We ran r2SCAN meta-GGA on tetragonal MnWNb6 [No. 139] and found that its calculated band gap is 0.00 eV.
When triclinic C32H26O8 [No. 2] is calculated with HSE06 hybrid DFT, the calculated band gap is 2.48 eV.
When rhombohedral PbK2GeBr6 [No. 146] is calculated with HSE06 hybrid DFT, the calculated band gap is 2.38 eV.
We ran HSE06 hybrid DFT on monoclinic AuMnSe4 [No. 10] and found that its calculated band gap is 0.00 eV.
We ran HSE06 hybrid DFT on monoclinic C12H9ClN4O3 [No. 9] and found that its calculated band gap is 2.87 eV.
When tetragonal Ru2WV3 [No. 123] is calculated with r2SCAN meta-GGA, the calculated band gap is 0.00 eV.
We ran HSE06 hybrid DFT on monoclinic La2NiMnO6 (lanthanum nickel manganese oxide) [No. 12] and found that its calculated band gap is 2.62 eV. Measurements on La2NiMnO6 (P21/c) find a band gap of 1.4 eV.
When trigonal CeK2Cs3F9 [No. 164] is calculated with r2SCAN meta-GGA, the calculated band gap is 1.68 eV.